DFT results

According to DFT-PBEsol, a (0 0 1)-oriented surface of Ca2W2N5 in C2/m (d_slab = 11.4 Å) has a work function Φ of 2.94 eV.
At the N12 level, a (11-20)-oriented surface of Hf2AlC MAX phase in P6_3/mmc (d_slab = 8.1 Å) shows a work function Φ of 2.89 eV.
According to DFT-r2SCAN, a (10-10)-oriented surface of Zr3Pt2PdZn3 in P-62m (d_slab = 12.4 Å) has a work function Φ of 4.07 eV.
At the DFT-r2SCAN level, a (101)-oriented film of NbIr (approximately 9 Å thick, with Mn on the outermost Nb sites) shows a work function Φ of 4.47 eV.
According to DFT-PBEsol, the (11-20) surface of Zr4CSb2As in P-3m1 (3.6 Å film) has a work function Φ of 4.43 eV.
At the DFT-PBEsol level, the (11-20) surface of SrMg2Zn2In2 in R-3m (9.2 Å film) shows a work function Φ of 3.77 eV.
According to DFT-HSE06, a (100)-oriented film of TiTaSi (around 11 Å in thickness, indices relative to the ordered structure's axes, outermost Ti exchanged for Nb) has a work function Φ of 4.25 eV.
According to GAM, a (0 0 1)-oriented surface of indium metal in P4_132 (d_slab = 8.1 Å) has a work function Φ of 3.80 eV. Measurements on In (I4/mmm) find a work function of 4.12 eV.
According to DFT-r2SCAN, the (10-11) surface of Rh2Co3 in R-3m (8.9 Å film) has a work function Φ of 4.53 eV.
At the DFT-r2SCAN level, a (101)-oriented film of IrAuSn4 (around 11 Å thick, {111} surface in the parent cubic setting, substitutional Pb on the outermost Sn sites) shows a work function Φ of 3.80 eV.
According to BEEF-vdW, a (110)-oriented film of ScNi (approximately 9 Å thick, with Cu on the outermost Ni sites) has a work function Φ of 3.57 eV.
At the DFT-r2SCAN level, a (11-20)-oriented surface of Ti2GaC in R3m (d_slab = 6.1 Å) shows a work function Φ of 2.96 eV.
At the DFT-PBEsol level, the (010) surface of Ca2Ir2InSn3 in Cm (4.3 Å film) shows a work function Φ of 3.62 eV.
At the DFT-r2SCAN level, a (0 0 1)-oriented surface of Ca2Ni in Cmcm (d_slab = 9.9 Å) shows a work function Φ of 2.67 eV.
At the DFT-r2SCAN level, the (100) surface of Sr2PtZn in P21/m (11.5 Å film) shows a work function Φ of 3.06 eV.
At the MS-B86bl level, a (001)-oriented film of Nb2VC2 (≈11-Å-thick layer, indices in the ordered crystal's lattice basis) shows a work function Φ of 2.99 eV.
At the DFT-HSE06 level, a (1 1 0)-oriented surface of YHfCu4 in P4/mmm (d_slab = 9.4 Å) shows a work function Φ of 3.81 eV.
At the DFT-HSE06 level, a (1 0 0)-oriented surface of LaZrTe3 in C2/m (d_slab = 12.6 Å) shows a work function Φ of 3.79 eV.
According to SCAN+rVV10, the (100) surface of Rb2AgNbSe4 in Fddd (4.5 Å film) has a work function Φ of 3.63 eV.
At the DFT-PBEsol level, a (0 1 0)-oriented surface of Co2PtNi3 in Amm2 (d_slab = 7.7 Å) shows a work function Φ of 4.75 eV.
According to DFT-HSE06, a (1 0 0)-oriented surface of Hf2Te in C2/m (d_slab = 15.1 Å) has a work function Φ of 4.02 eV.
According to r2SCAN+D3(BJ), a (0 0 1)-oriented surface of ScRu4Sn6 in I-42m (d_slab = 4.9 Å) has a work function Φ of 4.55 eV.
According to DFT-r2SCAN, a (11-20)-oriented surface of CoNiCu3 in R3m (d_slab = 7.4 Å) has a work function Φ of 4.41 eV.
According to DFT-r2SCAN, the (10-10) surface of In3PAs2 in P-3m1 (13.7 Å film) has a work function Φ of 4.65 eV.